Within DFT (r2SCAN), gadolinium aluminum garnet (Gd3Al5O12) is found to have a mean CLTE (100 K) of 2.3 10⁻⁶/K, a mean CLTE (200 K) of 4.9 10⁻⁶/K, a mean CLTE (300 K) of 6.5 10⁻⁶/K, a mean CLTE (400 K) of 7.3 10⁻⁶/K, a mean CLTE (500 K) of 7.8 10⁻⁶/K and a mean CLTE (700 K) of 8.3 10⁻⁶/K.
niobium gallium carbide MAX phase was studied in DFT (r2SCAN), where its mean CLTE (100 K) equals 3.9 10⁻⁶/K, its mean CLTE (200 K) equals 6.0 10⁻⁶/K, its mean CLTE (300 K) equals 6.9 10⁻⁶/K, its mean CLTE (400 K) equals 7.4 10⁻⁶/K, its mean CLTE (500 K) equals 7.6 10⁻⁶/K and its mean CLTE (700 K) equals 7.9 10⁻⁶/K.
Within DFT (r2SCAN), D019 WCo3 [P63/mmc] is found to have a mean CLTE (1000 K) of 9.5 10⁻⁶/K and a mean CLTE (1300 K) of 9.5 10⁻⁶/K.
Within DFT (r2SCAN), tetragonal indium sulfide is found to have a mean CLTE (100 K) of 5.4 10⁻⁶/K, a mean CLTE (200 K) of 8.4 10⁻⁶/K, a mean CLTE (300 K) of 9.4 10⁻⁶/K, a mean CLTE (400 K) of 9.8 10⁻⁶/K, a mean CLTE (500 K) of 9.9 10⁻⁶/K and a mean CLTE (700 K) of 10.1 10⁻⁶/K. Experiment gives it a linear thermal expansion coefficient of 6.7 10⁻⁶/K (tetragonal beta, ordered-vacancy defect spinel, along c, 309 to 704 K, temperature-dependent synchrotron powder XRD).
Within DFT (r2SCAN), purple plague (AuAl2) [No. 225] is found to have a mean CLTE (1000 K) of 11.2 10⁻⁶/K and a mean CLTE (1300 K) of 11.3 10⁻⁶/K.
LaFe2P2 [I4/mmm] was studied in DFT (r2SCAN), where its mean CLTE (100 K) equals 6.7 10⁻⁶/K, its mean CLTE (200 K) equals 10.0 10⁻⁶/K, its mean CLTE (300 K) equals 11.1 10⁻⁶/K, its mean CLTE (400 K) equals 11.5 10⁻⁶/K, its mean CLTE (500 K) equals 11.7 10⁻⁶/K and its mean CLTE (700 K) equals 11.9 10⁻⁶/K.
Within DFT (r2SCAN), B2 FeRh [Pm-3m] is found to have a mean CLTE (100 K) of 5.5 10⁻⁶/K, a mean CLTE (200 K) of 8.2 10⁻⁶/K, a mean CLTE (300 K) of 8.9 10⁻⁶/K, a mean CLTE (400 K) of 9.2 10⁻⁶/K, a mean CLTE (500 K) of 9.4 10⁻⁶/K and a mean CLTE (700 K) of 9.6 10⁻⁶/K. As measured, FeRh (Pm-3m) has a linear thermal expansion coefficient of 9.5 10⁻⁶/K (295 K, measured value quoted from Ibarra and Algarabel).
Within DFT (r2SCAN), tetragonal double perovskite GaSr2SbO6 is found to have a mean CLTE (1000 K) of 11.7 10⁻⁶/K.